compound  space group  case  experiment  method  remark  highest Γ-point phonon frequency [1/cm]
HfSiC2  P3m1  -  -  MACE-MPA-0+D3(BJ) (machine-learned potential)  without LO-TO splitting  739
CdPb3TeSe3  Cm  -  -  DFT (PBE)  without LO-TO splitting  151
C15 NaPt2  -  -  -  PET-OMAD-S (machine-learned potential)  without LO-TO splitting  251
rhombohedral bismuth  -  -0.5% (0001) biaxial strain  unstrained Bi (rhombohedral (A7), R-3m): highest zone-centre phonon 98 cm⁻¹ (Raman)  r2SCAN meta-GGA  without LO-TO splitting  116